Ag3AuSe2 (I4132): calculated and measured properties

Density
- calculated, DFT-r2SCAN: 8.92 g/cm³
- calculated, DFT-HSE06: 8.76 g/cm³
- calculated, r²SCAN+rVV10: 9.16 g/cm³
- lab: 9.05 g/cm³ (fischesserite, calculated from X-ray cell)
- lab: 9.1 g/cm³ (fischesserite, X-ray density)

Formation energy
- calculated, DFT-HSE06: -0.175 eV/atom
- calculated, PET-OMAD-S+D3(BJ) (machine-learned potential): -0.009 eV/atom
- calculated, DFT-PBEsol: -0.052 eV/atom
- calculated, PET-OMAD-S (machine-learned potential): -0.053 eV/atom
- calculated, DFT-r2SCAN: -0.148 eV/atom
- calculated, r²SCAN+rVV10: -0.129 eV/atom
- lab: -77 kJ/mol, or -0.133 eV per atom (formation enthalpy, at 298 K, by galvanic cell measurements)
- lab: -77.17 kJ/mol, or -0.1333 eV/atom (formation enthalpy, powder, 298.15 K, EMF of solid-state galvanic cells)

Lattice constant a
- calculated, DFT-r2SCAN: 10.03 Å
- lab: 9.974 Å (cubic, petzite type, X-ray powder diffraction)